DFT results

Compound & Symmetry & System & Method & Remark & Result & experiment \\
\hline
FrRb2Br3 & P-3m1 & - & HSE & - & calculated E_g (direct) 5.166 eV & - \\
AuBiTe & - & (001) film, about 10 Å thick (on the ordered crystal's own axes), with In for the outermost Bi & HISS & doubtful: the gap is so narrow that the bands may be crossed or inverted & calculated E_g (direct) 0.385 eV & - \\
MgPb2S2Se(11-20) slab & P3m1 & 4.1 Å thick film & HSE03 & - & calculated E_g (direct) 3.080 eV & - \\
CdS(001) slab & P42/mnm & 10.4 Å thick film & GGA-PBEsol & - & calculated E_g (direct) 1.528 eV & bulk CdS (P63mc): band gap 2.42 eV (bulk) \\
AlBN2 & P-4m2 & - & HSE12s & - & calculated E_g (direct) 4.605 eV & - \\
C2N2H5Cl & Cmc21 & - & evGW0@r2SCAN & - & calculated E_g (direct) 9.486 eV & - \\
K2NaNbO4(100) slab & I-4 & 8.6 Å thick film & HSE12s & - & calculated E_g (direct) 4.877 eV & - \\
Ga3AlP3Sb & R3m & (11-20) surface, 6.0 Å film & sX-LDA & - & calculated E_g (direct) 0.530 eV & - \\
Y3Sc2InN6(010) slab & Cmmm & 21.3 Å thick film & LDA & - & calculated E_g (direct) 0.241 eV & - \\
ZrS2Br2 & P-1 & atomically thin sheet, 1 monolayer & HISS & - & calculated E_g (direct) 2.983 eV; harmonic mean of the directional hole effective masses 5.543 m_e & - \\
CdHg2STe2(100) slab & Imm2 & 4.5 Å thick film & SCAN+rVV10 & - & calculated E_g (direct) 1.008 eV & - \\
Zn6S5Te(100) slab & C2 & 17.4 Å thick film & HSE & - & calculated E_g (direct) 2.847 eV & - \\
SiSn(001) slab & Fmmm & hydrogen-terminated film, 11.0 Å thick & HSE12s & - & calculated E_g (direct) 0.438 eV & - \\
ZrTiSe4 & C2/m & atomically thin sheet, 1 monolayer & r2SCAN+D3(BJ) & - & calculated E_g (direct) 0.216 eV & - \\
KGaSe2(001) slab & C2/c & 10.7 Å thick film & HSE & - & calculated E_g (direct) 3.472 eV & - \\
BaLaAgS3(010) slab & P21/m & 6.4 Å thick film & vdW-DF2 & - & calculated E_g (direct) 1.272 eV & - \\
Cd4S3Se & Pmn21 & - & r²SCAN & - & calculated E_g (direct) 1.484 eV & - \\
CsRb4Br5(110) slab & I4/mmm & 3.5 Å thick film & GGA-PBEsol & - & calculated E_g (direct) 4.184 eV & - \\
ZnSeF(100) slab & C2 & 6.8 Å thick film & GGA-PBEsol & - & calculated E_g (direct) 1.617 eV & - \\
CaAg2GeF8(010) slab & Cmmm & 7.6 Å thick film & LDA & - & calculated E_g (direct) 1.972 eV & - \\
YCuS2(001) slab & P212121 & 12.4 Å thick film & HISS & - & calculated E_g (direct) 2.567 eV & - \\
MgZrN2 & I41/amd & (101) surface, 12.0 Å film & LDA & - & calculated E_g (direct) 1.164 eV & - \\
BaSiF6(001) slab & Fm-3m & 12.8 Å thick film & TASK & doubtful & calculated E_g (direct) 8.682 eV & - \\
MoSeTe & Imm2 & atomically thin sheet, 2-layer & LDA & - & calculated E_g (direct) 1.094 eV & - \\
GaAlPSb(010) slab & Cm & 6.1 Å thick film & r²SCAN & - & calculated E_g (direct) 1.009 eV & - \\
Cd3HgS4(010) slab & Pmn21 & 14.3 Å thick film & HSEsol & - & calculated E_g (direct) 1.896 eV & - \\
TeSe2 & R-3m & sheet, 2 layers & HSE06+D3 & - & calculated E_g (direct) 1.222 eV & - \\
RbHS & Cmcm & (100) surface, 12.2 Å film & r2SCAN+D4 & - & calculated E_g (direct) 3.536 eV & - \\
Si2Te2I & P-1 & atomically thin sheet, 2-layer & SCAN & - & calculated E_g (direct) 2.076 eV & - \\
CdInSbSe & - & (11-20) surface slab, about 9 Å thick, orientation given in the ordered crystal's axes, with arsenic in place of the outermost antimony & HISS+SOC & - & calculated E_g (direct) 1.902 eV & - \\
GeI2 & P63mc & - & rVV10 & - & calculated E_g (direct) 1.843 eV & GeI2 (P-3m1): band gap 2.59 eV (optical measurement) \\
BaAl2Ti2O8 & P-3 & - & HSE & - & calculated E_g (direct) 6.681 eV & - \\